## kyanite (Al$_2$SiO$_5$) (P-1, No. 2), +1% (001) biaxial strain
PET-MAD-S 1.6 (machine-learned potential) results
volume per atom: 9 Å³/atom
measured: unstrained Al2SiO5 (P-1): volume 9.13 Å³/atom (diffraction)

## intermetallic Ni$_6$Cu$_5$Al (Immm, No. 71), uniaxial [010] strain of +2%
r2SCAN meta-GGA results
volume per atom: 11 Å³/atom

## MgCdBe2Te4 (P3m1)
r2SCAN meta-GGA results
volume per atom: 28 Å³/atom

## Zr$_3$Co$_4$Ge$_2$Si$_2$ (Immm, No. 71)
HSE06 hybrid DFT results
volume per atom: 14 Å³/atom

## intermetallic MgNb$_2$Pt$_9$ (P4/mmm, No. 123)
SevenNet-l3i5 (machine-learned potential) results
volume per atom: 16 Å³/atom

## H$_8$As$_2$ClF (F-43m, No. 216)
HSE06 hybrid DFT results
volume per atom: 12 Å³/atom

## Mg2CdSnO4 (Imm2)
r2SCAN meta-GGA results
volume per atom: 16 Å³/atom

## intermetallic V$_2$Al (Fmmm, No. 69)
PET-OMat-S (machine-learned potential) results
volume per atom: 14 Å³/atom

## Co2Cu3In5 (P3m1), at 4 GPa
r2SCAN meta-GGA results
volume per atom: 17 Å³/atom

## intermetallic Mg$_2$TiPb (P4/mmm, No. 123)
DFT (PBEsol) results
volume per atom: 20 Å³/atom

## SnSSe (Pm, No. 6)
rev-vdW-DF2 results
volume per atom: 25 Å³/atom

## intermetallic Mg$_2$ZnAl (P2$_1$/m, No. 11), P21/m ordered phase, 100% dissimilar pairs
MACE-MPA-0 (machine-learned potential) results
volume per atom: 19 Å³/atom

## HfTi$_4$N$_5$ (hafnium titanium nitride) (I4/mmm, No. 139), uniaxial [110] strain of +0.75%
DFT (PBEsol) results
volume per atom: 10 Å³/atom

## C8H7SbTe2 (P21), -1% biaxial strain in the (001) plane
r²SCAN+D3(BJ) results
volume per atom: 14 Å³/atom

## Ni7Si (Fm-3m), -1.2% uniaxial strain along [111]
SevenNet-l3i5 (machine-learned potential) results
volume per atom: 11 Å³/atom

## C$_8$H$_6$N$_2$O$_2$S$_4$ (P-1, No. 2), 6 GPa
r²SCAN+D3(BJ) results
volume per atom: 10 Å³/atom
measured: C8H6N2O2S4 (P-1) at ambient pressure: volume 12.81 Å³/atom (298 K, diffraction)

## Ca$_2$AgSbS$_4$ (Cmmm, No. 65)
r2SCAN meta-GGA results
volume per atom: 22 Å³/atom

## Ba$_3$Sc$_2$O$_7$ (barium scandium oxide) (I4/mmm, No. 139)
MACE-MPA-0 (machine-learned potential) results
volume per atom: 16 Å³/atom

## InHBr$_2$ (I4/mcm, No. 140)
HSE06 hybrid DFT results
volume per atom: 29 Å³/atom

## Sr$_2$Pd$_4$As$_3$Sb (P-4m2, No. 115)
r2SCAN meta-GGA results
volume per atom: 21 Å³/atom

## HgZn$_2$SeTe$_2$ (P3m1, No. 156)
r2SCAN meta-GGA results
volume per atom: 29 Å³/atom

## Sr$_5$Se$_4$Te (I4/m, No. 87)
PET-OMat-S (machine-learned potential) results
volume per atom: 33 Å³/atom

## In$_2$MnZnF$_6$ (indium manganese zinc fluoride) (Fm-3m, No. 225), uniaxial [110] strain of -2%
MACE-MPA-0 (machine-learned potential) results
volume per atom: 15 Å³/atom

## CuAl$_2$S$_3$I (Cm, No. 8), uniaxial [100] strain of +3%
r2SCAN meta-GGA results
volume per atom: 23 Å³/atom

## CsRb$_2$ReO$_4$ (cesium rubidium rhenium oxide) (I-4, No. 82)
DFT (PBEsol) results
volume per atom: 22 Å³/atom

## Pb$_2$Ge$_3$HgTe$_6$ (C2/m, No. 12)
r2SCAN meta-GGA results
volume per atom: 30 Å³/atom

## α-Al$_4$SiC$_4$, -2% (0001) biaxial strain
r2SCAN meta-GGA results
volume per atom: 11 Å³/atom
measured: unstrained Al4SiC4 (P63mc): volume 11.20 Å³/atom (298 K, diffraction)

## In$_2$AlSb$_3$ (indium aluminum antimonide) (Cmcm, No. 63)
DFT (PBEsol) results
volume per atom: 25 Å³/atom

## NaBi$_2$NbSe$_6$ (sodium bismuth niobium selenide) (C2/m, No. 12)
DFT (PBEsol) results
volume per atom: 28 Å³/atom

## KC2N2I (C2/m), +1% uniaxial strain along [010]
mBEEF results
remark: doubtful: differences from other cells or methods may come from unequal k-meshes, smearings or other settings
volume per atom: 26 Å³/atom

## Mg$_8$Cu$_5$AuGe$_2$ (magnesium copper gold germanide) (C2/m, No. 12), 2 GPa
BEEF-vdW results
volume per atom: 17 Å³/atom

## LuHfNO$_2$ (Imma, No. 74)
MACE-MPA-0 (machine-learned potential) results
volume per atom: 13 Å³/atom